Simulation summary

- Ti2Rh [I4/mmm], ε_biax = +1% in the (100) plane: SCAN+rVV10 density of states within about 0.2 eV of the Fermi energy 0.432 states/eV per atom, ⟨vF⟩ 4.262 10⁵ m/s, E_strain 3.591 meV/atom, half-trace of the in-plane stress tensor (compression negative) 3.484 GPa
- phosphorus (P) [Amm2], ε_biax = -1% in the (001) plane: revPBE0 calculated Eg (direct) 2.481 eV [measured: unstrained P (black phosphorus (orthorhombic, layered), Cmce): band gap = 0.28 eV (12 K, FTIR reflectivity)]
- PtRh4Au4 [I4/mmm]: DFT-LDA DOS spin polarization near EF -6.92 %, maximum spin magnetic moment on a single atom 0.422 μB
- B2 CoZr: r2SCAN meta-GGA (remark: not the ground state) density of states within about 0.2 eV of the Fermi energy 0.540 states/eV per atom, ⟨vF⟩ 5.314 10⁵ m/s, DOS spin polarization near EF 57.36 %, maximum spin magnetic moment on a single atom 1.479 μB
- HfTi3Si2C6 [P3m1]: B1WC calculated Eg (direct) 1.635 eV
- ordered Mg0.75Zn0.25O [Pmmm], ε_biax = -2.4% in the (001) plane: DFT (PBEsol) E_strain 13.29 meV/atom, half-trace of the in-plane stress tensor (compression negative) -9.449 GPa
- GaAlBSb3 [C2221]: HSE06 hybrid DFT calculated Eg (direct) 1.088 eV
- ZnSi [R-3m]: BEEF-vdW calculated E_gap 0.00 eV
- Li2MgCdBiSb [Pmm2]: r2SCAN+SOC formation energy -0.50 eV/atom
- PtSiS [Pca21], at 10 GPa: GLLB-SC calculated Eg (direct) 2.519 eV
- Ti2NbV2Fe [C2/m], -1.5% biaxial strain in the (100) plane: HSE06 hybrid DFT E_strain 6.336 meV/atom, half-trace of the in-plane stress tensor (compression negative) -4.602 GPa
- NbPtGe [P63mc]: HSE06 hybrid DFT density of states within about 0.2 eV of the Fermi energy 0.540 states/eV per atom, GH 57.52 GPa, polycrystalline Young's modulus (Hill) 156.8 GPa, elastic stiffness c11 313.8 GPa, elastic stiffness c12 207.8 GPa, elastic stiffness c13 130.3 GPa
- TlRbBi2S4 [C2]: HSE06 hybrid DFT mass density 5.337 g/cc, mean nearest-neighbor separation 2.726 Å, unit-cell parameter a 9.048 Å, b 9.419 Å, unit cell dimension c 7.191 Å, lattice angle β of the conventional cell 121.9 deg
- HfCu3Se3S [R3m]: HSE06 hybrid DFT average volume per atom 23.5 Å³/atom
- ordered AlTe0.5Se0.5 [R3m]: r2SCAN+rVV10 orientationally averaged effective hole mass (harmonic average) 0.421 m0
- ZrCoBi [F-43m], +1% uniaxial strain along [110]: PET-MAD-S 1.6 (machine-learned potential) E_strain 0.922 meV/atom, σ (uniaxial, tension positive) 1.467 GPa
- YScCuNi [F-43m]: DFT (PBEsol) (remark: without LO-TO splitting) ω_max(Γ) 213 cm^-1
- hcp Fe [P63/mmc]: DFT (PBEsol) density of states within about 0.2 eV of the Fermi energy 1.176 states/eV per atom, ⟨vF⟩ 3.793 10⁵ m/s
- Au3VTe4 [P-43m]: r2SCAN meta-GGA average volume per atom 30.5 Å³/atom
- HfO2 [Pca21], -0.5% uniaxial strain along [100]: r2SCAN meta-GGA frequency of the lowest Γ-point optical mode (negative values denote imaginary frequencies) 122.4 cm^-1, mean κ_lat (T = 300 K) 12.08 W m⁻¹ K⁻¹, directionally averaged lattice thermal conductivity at room temperature without isotope scattering 12.12 W m⁻¹ K⁻¹ [measured: unstrained HfO2 (monoclinic, P21/c): thermal conductivity = 1.14 W/(m K)]
- ordered W0.75Mo0.25Se2 [P-6m2], +2.4% equibiaxial strain in (0001), other strain components zero: HSE06 hybrid DFT calculated Eg (direct) 1.357 eV
- B4N2PAs [P3m1], at 12 GPa: DFT (PBEsol) density of states within about 0.2 eV of the Fermi energy 0.088 states/eV per atom
- In3AlP3As [R3m]: DFT (PBEsol) formation energy -0.28 eV/atom
- Ag4Cu4Bi3Sb [P-43m]: r2SCAN meta-GGA average volume per atom 20.6 Å³/atom
- SrC2 [C2/c], on the lattice of BaC2: r2SCAN meta-GGA calculated E_gap 3.07 eV
- lead hafnate (PbHfO3) [R3m], ε_biax = -0.75% in the (0001) plane: DFT-LDA calculated E_gap 2.82 eV [measured: unstrained PbHfO3 (perovskite, Pbam): band gap = 3.4 eV (optical measurement)]
- Pt3S2SeOTe2 [Cm]: r2SCAN meta-GGA (remark: doubtful: it relaxed to a cell whose proportions differ from the given one's by over 8%) bulk elastic modulus 33 GPa
- LiNbRhIn [F-43m]: WC formation energy -0.39 eV/atom
- Ti5CrSe6 [P-31m]: DFT (PBEsol) net spin moment 0.14 Bohr magnetons per atom
- silicon ditelluride (SiTe2) [P21/c]: mBEEF calculated E_gap 1.23 eV
- ordered AgBr0.75Cl0.25 [Amm2]: DFT (PBEsol) orientationally averaged effective hole mass (harmonic average) 0.483 m0, largest normal-mode wavenumber at the simulation cell's Brillouin-zone center 190.6 cm^-1, energy of mixing ΔE_mix (reference states: AgCl and AgBr, both in space group P42/mnm) 1.547 meV/atom
- CsK2F3 [P-3m1]: DFT (PBEsol) elastic stiffness c33 46.38 GPa, elastic stiffness c44 19.47 GPa, Poisson's ratio (Voigt–Reuss–Hill average) 0.281, speed of sound (longitudinal, polycrystalline) 3.793 km/s, transverse acoustic velocity vT in polycrystalline form 2.093 km/s, ΘD (elastic) 251.4 K